Calculated properties

crystal	space group	system	experiment	method	remark	result
Sr2BiInS5	Cmc21	-	-	SG4	-	orientationally averaged effective hole mass (harmonic average) 0.659 m_0
Ta2WCo	Fm-3m	-	-	DFT (PBEsol)	-	net magnetic moment μ 0.24 μ_B/atom
Mo3Pb	Pm-3n	-	-	DFT (PBEsol)	-	lowest ω_opt(Γ) (< 0 if imaginary) 72.84 1/cm
Ba2MgSe2I2	I4/mmm	-	-	DD-RSH-CAM+SOC	-	calculated minimum vertical band gap 3.593 eV
CsRbTe	F-43m	-	-	RS-DDH	-	calculated band gap 3.40 eV
BaAgBiTe3	P21/m	-	-	PBEsol+D3(BJ)	-	calculated minimum vertical band gap 0.673 eV
ordered In0.5Ga0.5N	P-4m2	+2% equibiaxial strain in (100), other strain components zero	In0.5Ga0.5N (alloy, wurtzite, P63mc): band gap = 1.75 eV (film, 295 K, optical absorption)	SCAN0	-	calculated band gap 1.94 eV
RuPdInGa	Pmmm	-	-	r2SCAN meta-GGA	-	volume 15.4 Å3/atom
Ag2ZnI4	P-42m	-	-	DFT (PBEsol)	-	B_0 18 GPa
NbTa2Ge2Si4	C222	-	-	r2SCAN meta-GGA	-	electrical resistivity at 300 K 37.9 micro-ohm cm
Sc3Se2S	Immm	+2% uniaxial strain along [001]	-	SevenNet-0 (machine-learned potential)	-	total energy per atom referenced to zero strain 1.427 meV atom⁻¹; uniaxial stress (tension positive) 1.157 GPa
lithium magnesium borate	P-1	-	-	r2SCAN meta-GGA	-	orientationally averaged effective hole mass (harmonic average) 2.408 m_0
ordered Ta0.5Nb0.5Pt5	C2/m	-	-	DFT-LDA	-	N(E) within ~0.4 eV of E_F 0.759 states/eV per atom
Rh3PtAl4	Pmmm	P = 6 GPa	-	HSE12	-	N(E) within ~0.2 eV of E_F 0.161 states/eV per atom
GaB2N2P	I-4m2	P = 9 GPa	-	r2SCAN meta-GGA	without LO-TO splitting	highest optical phonon frequency at Γ 977 1/cm
BaNb2O6	C2/m	-2.4% uniaxial strain along [001]	unstrained BaNb2O6 (C2221): band gap = 3.84 eV (powder, diffuse reflectance)	HLE17	-	calculated minimum vertical band gap 3.817 eV
NaAlAsH	P63mc	-	-	r2SCAN meta-GGA	-	volume 18.6 Å3/atom
Zr3RhGa5	P-62m	-	-	r2SCAN meta-GGA	-	phonon-induced electrical resistivity parallel to the basal plane at 300 K 56.89 micro-ohm cm; phonon-limited resistivity along the c axis at 300 K 40.79 micro-ohm cm; electron-phonon coupling parameter 0.387; electron mean free path at 300 K 5.301 nm
ordered In0.25Ga0.75Te0.75Se0.25	P3m1	ε_biax = -0.75% in the (0001) plane	-	r2SCAN+D3(BJ)	-	out-of-plane strain normal to (0001) 0.407 %
BaMgTeSe	Pm	-	-	r2SCAN meta-GGA	-	formation energy per atom -1.59 eV per atom
ZrVC2	P63/mmc	-	-	DFT-LDA	-	N(E) within ~0.2 eV of E_F 0.474 states/eV per atom
KAuSe	Cmcm	-	-	HSE12s	-	lowest ω_opt(Γ) (< 0 if imaginary) 21.10 1/cm
FeCu2Ga4	I4/mmm	ε_biax = -3% in the (100) plane	-	HSE06 hybrid DFT	without LO-TO splitting	highest optical phonon frequency at Γ 333 1/cm
Ca4TiSiO8	Cmmm	-	-	MS2	doubtful: it includes the strain energy of another functional's geometry	formation energy per atom -3.19 eV per atom
ordered Mg0.5Hg0.5Te	Pmn21	-	-	DFT-LDA	-	electron effective mass 0.05 m_0
KAuBr2	R-3m	-	-	optB88-vdW	-	volume 43.7 Å3/atom
Ag2SiSe3	P21/c	-3.6% axial strain along [010] at fixed cross-section	-	DFT (PBEsol)	-	total energy per atom referenced to zero strain 6.774 meV atom⁻¹; uniaxial stress (tension positive) -2.764 GPa
ordered In0.25Al0.75As	Pmm2	lattice parameters set to InAl3P4 values	-	r2SCAN+D3(BJ)-ATM	-	static ε_r 10.3
Sc2Au4ZnGa	P4/mmm	-	-	HSE06 hybrid DFT	-	N(E) within ~0.2 eV of E_F 0.403 states/eV per atom
ordered CdS0.5Se0.25Te0.25	P-4m2	-	-	PET-MAD-S 1.6 (machine-learned potential)	without LO-TO splitting	highest optical phonon frequency at Γ 265 1/cm
BaMoBiO6	P312	lattice parameters set to BaMoSbO6 values	-	DFT (PBEsol)	-	lowest ω_opt(Γ) (< 0 if imaginary) 16.55 1/cm
ordered Cd0.25Zn0.75Se0.75Te0.25	P3m1	-	-	SevenNet-0 (machine-learned potential)	-	formation energy per atom -0.61 eV per atom